Simulation summary

crystal	symmetry	case	method	remark	mean electron effective mass [electron masses]	observed
CdO$_{3}$Sn	C2/m, monoclinic	-	LAK	-	0.22	-
Sr2HfTiO6	P4/mmm	at 15 GPa	PBEsol	-	0.57	-
InHF2	P4/mmm	-2.4% biaxial strain in the (001) plane, other dimensions held	PBEsol	-	0.30	-
LaPbAlSnO6	F-43m	-	LDA	-	0.67	-
Ba$_{3}$O$_{9}$Ti$_{2}$Zr	Pmm2, orthorhombic	uniaxial [001] strain of +2%	PBEsol	-	0.71	-
MgBi2HfO6	R3	-	AM05	-	0.70	-
GeO$_{4}$Zr	P2$_{1}$, monoclinic	-	r2SCAN	-	0.58	-
AlGaMg$_{3}$O$_{6}$	R3m, rhombohedral	uniaxial [0001] strain of +1.5%	r2SCAN+rVV10	-	0.36	-
HfO$_{8}$SiTi$_{2}$	Pmmm, orthorhombic	at p = 7.5 GPa	PBEsol	-	0.94	-
In$_{2}$O$_{5}$Pb$_{2}$	Ima2, orthorhombic	-	r2SCAN	-	0.44	-
Al$_{2}$GaInO$_{6}$	R3, rhombohedral	uniaxial [11$\bar{2}$0] strain of +1.6%	PBE	-	0.31	-
HfO$_{5}$W	Pm, monoclinic	-	r2SCAN	-	0.74	-
InKTe$_{2}$	I4/mcm, tetragonal	+1.5% isotropic strain within the (110) plane	GLLB-SC	-	0.34	-
ZrSnGe4Si2O16	Cm	-2.4% uniaxial strain along [001]	PBEsol	-	0.32	-
GeO$_{8}$SnTi$_{2}$	Cmm2, orthorhombic	using the Si$_{2}$SnGeO$_{8}$ cell parameters	PBEsol	-	1.13	-
Zr2HfSiO8	I-4	-	PBEsol	doubtful	2.72	-
AlGaO$_{6}$Sc$_{2}$	Cm, monoclinic	-2.4% isotropic strain within the (010) plane	optB88-vdW	-	0.55	-
AgLi2F3	I4/mmm	-	PBE	-	0.71	-
TiSi6C7	R3m	-1.5% biaxial strain in the (0001) plane	GFN1-xTB (tight binding)	doubtful: the gap is so narrow that the bands may be inverted	1.75	-
GaO$_{6}$Sc$_{3}$	R3, rhombohedral	+3% isotropic strain within the (11$\bar{2}$0) plane	vdW-DF	-	1.75	-
BaSr2Ti2SnO9	P3m1	+3% biaxial strain in the (11-20) plane	rSCAN	-	1.51	-
GaSb$_{2}$Sc	P3m1, trigonal	-	PBEsol	doubtful	0.46	-
PtS$_{6}$TiZr	-	two-dimensional structure, ε$_{biax}$ = +0.75% in plane	GLLB-SC	-	1.18	-
defect chalcopyrite CdGa2Se4	I-4	+1% biaxial strain in the (110) plane	GLLB-SC	-	0.17	unstrained CdGa2Se4 (I-4): electron mass 0.14 m_e (single crystal, 13 K, analysis of measured exciton spectra)
anticotunnite Cs$_{2}$S	-	-	vdW-DF-C09	-	0.29	-
AlInO$_{3}$	P6$_{3}$/mmc, hexagonal	+2% isotropic strain within the (10$\bar{1}$0) plane	LDA	-	0.27	-
AlIn$_{4}$N$_{5}$	C2/m, monoclinic	+1% isotropic strain within the (001) plane	PBE+D3	-	0.10	-
SnSi7	I-42m	-	PBEsol	-	0.26	-
O$_{4}$SnW	Pnna, orthorhombic	-2.4% isotropic strain within the (010) plane	PBEsol	-	0.91	-
NaLiI6O16	P-4	at 10 GPa	r2SCAN	-	0.58	-
AlO$_{3}$Sc	C2/c, monoclinic	at p = 8 GPa	r2SCAN	doubtful	2.44	-
HgMg$_{5}$S$_{3}$Te$_{3}$	P3m1, trigonal	-	PBEsol	doubtful: the gap is so narrow that the bands may be inverted	0.16	-